We ran WC on cubic perovskite RbVF3 and found that its computed band-gap energy is 1.61 eV.
When Ni3Sn (I4/mmm) (-1% biaxial strain in the (110) plane) is calculated with r2SCAN, the computed band-gap energy is 0.00 eV. Experiment gives unstrained Ni3Sn (P63/mmc) a band gap of 0 eV (a metal, no gap).
We ran PBEsol on hexagonal strontium copper silicide (SrCuSi) (P-6m2) (lattice parameters set to SrGaSi values) and found that its basal-plane resistivity scaling figure of merit (ρ0λ) is 10.83 10⁻¹⁶ Ω m² and its ρλ figure of merit for c-axis transport is 36.89 10⁻¹⁶ Ω m².
We ran GW (G₀W₀@PBEsol) on orthorhombic indium gallium aluminum arsenide (InGa2AlAs4) (Pmm2) (lattice parameters set to InGa2AlP4 values) and found that its computed band-gap energy is 1.56 eV.
We ran r2SCAN+D3(BJ)-ATM on monoclinic ZnCdH2O2F2 (Pm) and found that its static dielectric constant ε0 is 8.9.
We ran r2SCAN on monoclinic PdNb2S4Se2 (C2/m) and found that its density of states within about 0.4 eV of the Fermi energy is 0.158 states/eV per atom.
We ran PBEsol on tetragonal Li2ZnGeSe4 (I-42m) and found that its computed lowest direct band-gap energy E_dir is 1.208 eV. As measured, Li2ZnGeSe4 (monoclinic, Pc) has a band gap of 2.5 eV (approximate value).
When hexagonal niobium titanium silicide (NbTiSi) (P-62m) is calculated with HSE06, the computed band-gap energy is 0.00 eV.
When stannite-type Cu2HgGeS4 (-0.5% (110) biaxial strain) is calculated with HSE06, the atomic volume is 20.1 Å3/atom. In experiments on unstrained Cu2HgGeS4 (I-42m), the volume is 19.84 Å³/atom (diffraction).
When tetragonal Ni-Ag compound NiAg2 (I4/mmm) is calculated with EAM (force field), the lowest optical-branch frequency at the BZ center (negative for an imaginary mode) is 98.17 cm^-1.
We ran HSE06 on Zn3TeS2 (I212121) (+3% biaxial strain in the (001) plane, other dimensions held) and found that its computed band-gap energy is 1.69 eV.
When tetragonal titanium copper germanide (Ti2CuGe) (P4/mmm) (-0.5% (001) biaxial strain) is calculated with HSEsol, the computed band-gap energy is 0.00 eV.